Simulation summary

Measurements on PdTe2 (P-3m1) find a = 4.037, c = 5.132 Å (CdI2 type, 300 K, powder XRD refinement) and a density of 8.3 g/cm³ (Cd(OH)2 (C6) type, single crystal, X-ray density). PBEsol gives PdTe2 (P-3m1) a lattice parameter a of 4.040 Å, a cell length c of 5.074 Å, a density ρ of 8.372 g/cm^3, an average distance from each atom to its closest neighbor of 2.697 Å, a shortest Te–X distance (X in the first shell) of 2.697 Å and a longest Te–X distance (X = first-shell neighbor) of 2.697 Å.